Crystal  Symmetry  System  Theory  Remark  Result  lab value
Ru1 W1  Pm3̄m, no. 221  -  HSE06  -  atomic volume 14.9 Å^3/atom  -
B1 Mn6 Zr2  Fm3̄m, no. 225  ++− spin pattern  r2SCAN  doubtful  net spin moment 0.48 Bohr magnetons per atom  -
C₅₂H₄₆S₄  P1̄, no. 2  -  rVV10  -  atomic volume 10.3 Å^3/atom  -
Al6 Ti1 W2  C222, no. 21  -  PBEsol  -  N(E) within ~0.2 eV of EF 0.788 states/eV per atom  -
Ag1 Ca2 Ga1 Te4  I4̄2m, no. 121  -  N12  -  E_form -0.67 eV atom⁻¹  -
HgBrI  Cmc21  -  r2SCAN  -  calculated direct gap Eg,dir 2.711 eV  HgBrI (alloy, Cmc21): band gap 2.7 eV (approximate absorption edge from UV-vis diffuse reflectance)
wurtzite CdTe  -  (101̄0)-plane biaxial strain: -0.8%  MACE-MPA-0+D3(BJ) (machine-learned potential)  -  strain energy Es 0.675 meV atom⁻¹; average in-plane stress (σxx + σyy)/2 (tensile > 0) -0.382 GPa  -
Cd2 O6 W1 Zn1  P2₁/c, no. 14  strained +4.5% in shear between [001] and [010]  HSE06  -  calculated direct gap Eg,dir 3.983 eV; strain energy Es 4.502 meV atom⁻¹; shear stress τ 2.749 GPa  -
HfZr7  Immm  +2.4% biaxial strain in the (100) plane  PBEsol  -  N(E) within ~0.2 eV of EF 1.168 states/eV per atom; strain energy Es 16.73 meV atom⁻¹; average in-plane stress (σxx + σyy)/2 (tensile > 0) 4.883 GPa  -
Ca1 K2 Se2  P3̄m1, no. 164  -  PBEsol+D3(BJ)  doubtful: it includes the strain energy of another functional's geometry  E_form -1.48 eV atom⁻¹  -
Cl6 Li2 Te1  P3̄1m, no. 162  -  LDA  -  calculated direct gap Eg,dir 2.729 eV  -
La5As4Sb  I4/mmm  -0.75% biaxial strain in the (001) plane  SG4  -  N(E) within ~0.2 eV of EF 0.113 states/eV per atom; strain energy Es 2.015 meV atom⁻¹; average in-plane stress (σxx + σyy)/2 (tensile > 0) -1.419 GPa  -
Co2 Ir1 Pt3 Rh2  Fmmm, no. 69  -  PBEsol  -  atomic volume 13.5 Å^3/atom  -
ordered Zr₀.₅Ti₁.₅BiP  P3m1, no. 156  -  WC  -  N(E) within ~0.2 eV of EF 0.403 states/eV per atom  -
Ni2 Se4 Si1  Fd3̄m, no. 227  -  LDA  -  atomic volume 18.2 Å^3/atom  -
Ag1 Al3 In4  P4/mmm, no. 123  -  r2SCAN  -  atomic volume 20.9 Å^3/atom  -